Computed values

With PBE, we obtain for orthorhombic ordered InSe0.125S0.125Te0.75 [Cmm2] (+1% uniaxial strain along [001]) a strain-induced change in total energy of 0.253 meV per atom and an applied uniaxial stress (σ > 0 for tension) of 0.268 GPa.
Calculations on MnMoSi2 [P21] with MACE-MPA-0 (machine-learned potential) (remark: without LO-TO splitting) yield a maximum zone-center phonon frequency (no LO-TO splitting) of 419 cm⁻¹.
With LDA, we obtain for Cd2GeSiO6 [R3] a volume of 10.7 A^3/atom.
Calculations on monoclinic AlInGa4As6 [Cm] (+1.2% biaxial strain in the (001) plane) with PBE0@PBE yield a calculated E_g (direct) of 1.705 eV.
Calculations on tetragonal CaCdZn6S8 [P-42m] with PBE+D3(BJ) yield a hole conductivity effective mass (directional harmonic mean) of 0.535 m₀.
With PBEsol, we obtain for orthorhombic FeCoPtNi [Pmmm] (+1% uniaxial strain along [010]) a density of states within about 0.2 eV of the Fermi energy of 0.715 states/eV per atom, a spin polarisation of the electronic states near the Fermi level of -41.70 %, a highest spin moment of any atom of 2.848 μ_B, a strain-induced change in total energy of 0.631 meV per atom and an applied uniaxial stress (σ > 0 for tension) of 1.807 GPa.
With PET-OMat-S (machine-learned potential), we obtain for rhombohedral La2RuTiO6 [R-3] a C44 of 74.50 GPa, a Poisson's ratio (Voigt–Reuss–Hill average) of 0.348, a polycrystalline longitudinal sound velocity of 6.109 km s⁻¹, a S-wave velocity of the polycrystalline material of 2.951 km s⁻¹ and a θ_D^el of 426.2 K.
Calculations on trigonal GeBi3SbTe7 [P3m1] (-1.5% biaxial strain in the (0001) plane) with HSE06@PBE yield a calculated bandgap of 0.62 eV.
Calculations on rhombohedral Mg2ZrVS6 [R3] with PBE yield a total magnetic moment per atom of 0.10 μB per atom.
Calculations on Bi2FeAlO6 [P4/mmm] (at 8 GPa) with PBE yield a volume of 10.7 A^3/atom.
Calculations on trigonal ordered Ge0.625Si0.375 [P3m1] with GFN1-xTB (tight binding) yield a lowest zone-centre optic mode frequency (negative when imaginary) of 44.36 cm⁻¹.
Calculations on tetragonal ordered TiPtGe0.5Si0.5 [P-4m2] (+1.5% biaxial strain in the (001) plane) with PW91 yield a calculated bandgap of 0.74 eV.
Calculations on hexagonal HfZr5N6 [P-6m2] with PBE yield a volume of 12.1 A^3/atom.
Experimentally, InP (F-43m) has a volume of 25.03 Å³/atom (diffraction). Calculations on zinc-blende InP [F-43m] with AM05 yield a volume of 25.8 A^3/atom.
With PBEsol, we obtain for trigonal Sr3ZrTi2O9 [P-3m1] a lattice constant a of 5.614 Å, a cell parameter along the c axis of 6.898 Å, a density of 5.237 g cm⁻³, a mean NN distance of 2.118 Å, a d_min(Sr–first shell) of 2.761 Å and a d_max from Sr to its first coordination shell of 2.888 Å.
In the lab, Nb2O5 (phase not stated) shows a band gap of 3.4 eV (n-type). With HSE06@PBE, we obtain for orthorhombic niobium(V) oxide (Nb2O5) [Pmm2] (+1.5% biaxial strain in the (001) plane) a calculated bandgap of 3.18 eV.
Calculations on tetragonal KAlTe2 [I4/mcm] (+2% biaxial strain in the (001) plane, other dimensions held) with PBE0 yield a calculated bandgap of 3.08 eV.
With r2SCAN+rVV10, we obtain for orthorhombic ScB2N3 [Fmm2] a CBM effective mass of 0.53 m₀.
With PBEsol, we obtain for trigonal CaMg2AsBi [P3m1] a volume of 26.1 A^3/atom.
Calculations on Cu3Ga [Pm-3m] (on the lattice of Ni3Ga) with r2SCAN yield a calculated bandgap of 0.00 eV.
Calculations on trigonal Hf5NbC2N4 [P-3m1] with PBE yield a density of states within about 0.4 eV of the Fermi energy of 0.296 states/eV per atom.
Calculations on rhombohedral ordered Mg0.5Hg0.5S [R3m] with GW (G0W0@PBEsol) yield a calculated E_g (direct) of 1.484 eV.
With PET-OMat-S (machine-learned potential), we obtain for trigonal SnGe4Si [P3m1] a lowest zone-centre optic mode frequency (negative when imaginary) of 43.74 cm⁻¹.
With LDA, we obtain for orthorhombic Rb2SrSnIBr5 [Pmmm] (at 1 GPa) a volume of 37.6 A^3/atom.